Crystal  Symmetry  System  Method  Result  lab value
PmRhIn5 intermetallic  P4/mmm, #123  -  DFT-r2SCAN  density 8.36 g/cm³; energy above competing phases -29 meV/atom; states at Fermi level 0.30 per eV per atom  -
NiPS  P2/c  -  DFT-HSE06  calculated band gap 1.70 eV  -
ReCs2OF4  P4/mmm, #123  -  DFT-PBE  volume 22.7 Å³ per atom  -
Ca2HgWO6 (calcium mercury tungsten oxide)  P2_1/c, #14  -  DFT-r2SCAN  net moment 0.00 μB per atom  -
Hf2Re3Os intermetallic  Ama2, #40  -  DFT-r2SCAN  calculated band gap 0.00 eV  -
Na2FeTeO6  R3  -  r2SCAN+U  density 4.55 g/cm³  -
elpasolite Rb2NaYF6  Fm-3m  -  DFT-r2SCAN  shear modulus 22.8 GPa; Young's modulus 58 GPa  -
N2S3Br  P-1, #2  -  r2SCAN+D4  calculated least direct gap 1.44 eV  -
Mn7V4O19H3  P6_3mc, #186  -  r2SCAN+U+rVV10  density 3.86 g/cm³; energy above competing phases 9 meV/atom; states at Fermi level 0.17 per eV per atom  -
Cu2Sb (copper antimonide)  Fm-3m, #225  -  r2SCAN+rVV10  net moment 0.00 μB per atom  -
Cu2IrO3 (copper iridium oxide)  C2/m, #12  compare: mixture  LDA against the same mixture  energy in LDA above the mixture of its competing phases 126 meV per atom  -
In3AlN4 (indium aluminum nitride)  Pmn2_1, #31  start: r²SCAN  G₀W₀@r2SCAN  least direct gap by G0W0 from r2SCAN 1.75 eV; excess of the least direct gap over the band gap by G0W0 from r2SCAN 0.00 eV  -
MnRbIO6  P312, #149  -  DFT-r2SCAN  volume 15.6 Å³ per atom  -
NbRhPt  Pnma  no spin  DFT-r2SCAN  volume 15.5 Å³ per atom  -
K4I3Br  Pm-3m  -  DFT-PBE  net moment 0.00 μB per atom  -
MnSb2 (manganese antimonide)  I4/mcm, #140  -  DFT-r2SCAN  largest atomic moment 3.87 μB; magnetisation 0.00 T; size of the spin polarisation at Fermi level 0.0 %; lead of parallel spins over the best other order -64.7 meV per magnetic atom  MnSb2 (Pnnm): ordered moment 2.7 μB (for Mn, 4 K, powder neutron diffraction)